{"formula": "In3GaTe2Se2", "sg": "P3m1", "xc": "PBEsol+D3(BJ)", "remark": "doubtful: it includes the strain energy of another functional's geometry", "formation energy [eV per atom]": -0.3}
{"formula": "lanthanum niobate", "sg": "P4̄m2", "case": "lattice fixed to that of YNbO₄", "xc": "r2SCAN", "remark": "without LO-TO splitting", "highest-frequency Γ mode without LO–TO splitting [1/cm]": 730, "expt.": "unstrained LaNbO4 (monoclinic fergusonite, C2/c): highest zone-centre phonon = 803.4 cm⁻¹ (powder, 300 K, Raman spectroscopy)"}
{"formula": "AgCr₂O₄", "sg": "Fd3̄m", "xc": "PBE+U", "total magnetic moment per atom [μB/atom]": 0.7}
{"formula": "Bi₂Pd₂SrZr", "sg": "R3m", "case": "-0.5% axial strain in the [11̄00] direction", "xc": "PET-OMAD-S (machine-learned potential)", "strain-induced change in total energy [meV atom⁻¹]": 0.162, "uniaxial stress σ (positive in tension) [GPa]": -0.441}
{"formula": "BiCd₃O₈", "sg": "R3̄m", "xc": "PBE", "remark": "doubtful", "electronic density of states near the Fermi level (within about 0.4 eV) [states/eV per atom]": 1.297}
{"formula": "GaAs", "sg": "Pa-3", "case": "on the lattice of InAs", "xc": "PET-OMAD-S (machine-learned potential)", "longitudinal wave velocity of the polycrystalline aggregate [km s⁻¹]": 3.496, "polycrystalline shear wave velocity [km s⁻¹]": 2.371, "Debye temperature derived from elastic moduli [K]": 261.1, "expt.": "unstrained GaAs (F-43m): longitudinal speed of sound = 5.24 km/s, transverse speed of sound = 3.35 km/s (single crystal, 300 K, piezoelectrically active shear mode), Debye temperature = 360 K (effective value at 300 K)"}
{"formula": "Al₂GaLuO₆", "sg": "C2/m", "xc": "optB88-vdW", "average electron effective mass [m_e]": 0.39}
{"formula": "Cd2ZnTe3", "sg": "Imm2", "xc": "PET-OMAD-S+D3(BJ) (machine-learned potential)", "Hill shear modulus [GPa]": 16.29, "E_VRH [GPa]": 43.88, "Hill-averaged Poisson ratio": 0.347, "longitudinal wave velocity of the polycrystalline aggregate [km s⁻¹]": 3.390, "polycrystalline shear wave velocity [km s⁻¹]": 1.642, "Debye temperature derived from elastic moduli [K]": 175.2}
{"formula": "CoNi3", "sg": "Cmmm", "case": "-2% biaxial strain in the (001) plane", "xc": "vdW-DF-cx", "total magnetic moment per atom [μB/atom]": 0.9, "expt.": "unstrained CoNi3 (alloy, Fm-3m): saturation moment per atom = 0.9625 μB (magnetic induction)"}
{"formula": "Cd₃Hg₂S₄Se", "sg": "R3m", "xc": "Stillinger-Weber (force field)", "minimum optical phonon frequency ω_min at the Γ point (imaginary modes negative) [1/cm]": 39.22}
{"formula": "sodium bismuth sulfide", "sg": "R3̄m", "case": "+1.6% (0001) biaxial strain, out-of-plane dimension fixed", "xc": "LDA", "average electron effective mass [m_e]": 0.22}
{"formula": "MoReS₈W₂", "sg": "P3m1", "case": "-2.4% axial strain in the [112̄0] direction", "xc": "GFN1-xTB (tight binding)", "electronic density of states near the Fermi level (within about 0.4 eV) [states/eV per atom]": 0.284}
{"formula": "face-centered cubic gold", "xc": "WC", "V/N [Å^3/atom]": 17, "expt.": "volume = 16.88 Å³/atom (293 K, diffraction)"}
{"formula": "cubic PbZrO3", "sg": "Pm-3m", "xc": "PBE", "Hill-averaged Poisson ratio": 0.285, "longitudinal wave velocity of the polycrystalline aggregate [km s⁻¹]": 5.758, "polycrystalline shear wave velocity [km s⁻¹]": 3.158, "Debye temperature derived from elastic moduli [K]": 429.1}
{"formula": "AlIn₂N₄Sc", "sg": "P3m1", "xc": "r2SCAN", "V/N [Å^3/atom]": 14}
{"formula": "α-germanium monotelluride", "case": "under biaxial strain of -0.8% in the (112̄0) plane", "xc": "PET-OMat-S (machine-learned potential)", "remark": "without LO-TO splitting", "highest-frequency Γ mode without LO–TO splitting [1/cm]": 145, "expt.": "unstrained GeTe (rhombohedral, R3m): highest zone-centre phonon = 122 cm⁻¹ (A1 mode, Raman)"}
{"formula": "Br₁₀CdCs₆Zn", "sg": "I4̄2m", "xc": "PBE", "average electron effective mass [m_e]": 0.50}
{"formula": "Al₈Cu₃Ir", "sg": "C222", "case": "under biaxial strain of +3% in the (001) plane", "xc": "PBE", "electronic density of states near the Fermi level (within about 0.4 eV) [states/eV per atom]": 0.425, "average in-plane stress (tensile positive) [GPa]": 4.596}
{"formula": "mercury oxide", "sg": "P6₃mc", "xc": "PBEsol", "minimum optical phonon frequency ω_min at the Γ point (imaginary modes negative) [1/cm]": 33.52}
{"formula": "HgNPSi", "sg": "P3m1", "xc": "HSE06+D3(BJ)", "calculated band gap [eV]": 0.9}
{"formula": "Li2MnO2", "sg": "P-3m1", "case": "+1% uniaxial strain along [0001]", "xc": "PBEsol", "remark": "without LO-TO splitting", "highest-frequency Γ mode without LO–TO splitting [1/cm]": 569}
{"formula": "SSiSn", "sg": "P4/nmm", "xc": "PBEsol", "electronic density of states near the Fermi level (within about 0.2 eV) [states/eV per atom]": 0.262}
{"formula": "NbO₆Sr₂Ti", "sg": "P4/mmm", "case": "+2.25% [110]/[001] shear strain", "xc": "PBE", "electronic density of states near the Fermi level (within about 0.2 eV) [states/eV per atom]": 0.204, "strain-induced change in total energy [meV atom⁻¹]": 1.694, "shear stress component [GPa]": 1.884}
{"formula": "hexagonal lanthanum(III) chloride", "case": "under biaxial strain of -0.8% in the (0001) plane", "xc": "HSE06@PBE", "calculated lowest direct band-gap energy E_dir [eV]": 6.770, "expt.": "unstrained LaCl3 (P63/m): band gap = 7.0 eV"}